DFT results

Re₃TcRu₂B₉ (No. 156); r²SCAN; modulus of elasticity in shear: 239 GPa; elastic modulus (E): 580 GPa
Sn₄AsP₃ (No. 148); r²SCAN+rVV10; E_f: 0.0 eV atom⁻¹
CuZnS₂ (No. 156); r²SCAN, for the best-conducting or the mean polarisation; lowest plasmon excitation energy (polarization-averaged or polarized along the best-conducting direction): 1.95 eV
ZnHfN₂ (No. 156), (10-11)-oriented surface; r²SCAN (remark: may be polar); surface energy per unit area: 1.7 J/m2
LaS (P63/mmc); r²SCAN; TD-DFT optical penetration depth δ_p at λ = 30.4 nm: 45.2 nm; TD-DFT optical penetration depth δ_p at λ = 58.4 nm: 10.0 nm; TDDFT reflectance at 30.4 nm: 0.95 %; TDDFT reflectance at 58.4 nm: 5.9 %
GeN₂S₂O₈F₆ (No. 14); rev-vdW-DF2; atomic volume: 14 Å3/atom
WO₃ (tungsten trioxide) (No. 14); HSEsol; atomic volume: 14 Å3/atom [lab value: WO3 (P4/nmm): volume 13.83 Å³/atom (diffraction)]
CrAl₄ (No. 229); r²SCAN; bulk modulus K: 95 GPa
LiFe2CrV2O8 (P43212), transition: Curie; HSE06 fit to orders, Monte Carlo; T_C (HSE06, energy mapping): 337 K
TiNb₂ (No. 164); r²SCAN+rVV10; theoretical density: 7.38 g/cm^3; decomposition energy ΔE_d (compound minus competing phases): 16 meV atom⁻¹; atomisation energy per atom: 6.14 eV atom⁻¹; D(E_F): 1.36 per eV per atom
Li₅Ni₄GaTi₂O₁₂ (No. 5); harmonic phonons (r²SCAN, with PBEsol+U's Born charges); max. phonon frequency at q = 0 (r2SCAN, without NAC): 680 1/cm; minimum optical phonon frequency at q = 0 (r2SCAN, imaginary given as negative): 123 1/cm; ZPVE (r²SCAN): 67.7 meV atom⁻¹; highest frequency in the r²SCAN phonon dispersion: 700 1/cm; DFT (r2SCAN) frequency of the lowest-lying period-doubling lattice mode (imaginary taken as negative): 66 1/cm; harmonic vibrational heat capacity per unit volume at 298 K calculated with r2SCAN: 3.64 MJ/(m³·K)
Al4GeSiAs4 (R3m), temperature: 300, mass of: Si, mass: 69.7; Boltzmann equation in r²SCAN, with Si's mass set to 69.7; average lattice thermal conductivity at 300 K (BTE, r2SCAN) with the atomic mass of one element changed: 56.66 W/mK; lattice thermal conductivity along the most conductive direction at 300 K (BTE, r2SCAN, atomic mass of one element changed): 63.24 W/mK; minimum over directions of the lattice thermal conductivity κ_l at 300 K from r2SCAN Boltzmann transport with mass substitution on one element: 43.51 W/mK; lattice thermal conductivity anisotropy κ_max/κ_min at 300 K with one element's mass changed (BTE, r2SCAN): 1.45; κ_lat (avg., isotopically pure, 300 K, r2SCAN-BTE, mass of one element modified): 58.56 W/mK; mean phonon Γ/ω at 300 K (r2SCAN BTE, atomic mass of one species altered): 0.27 %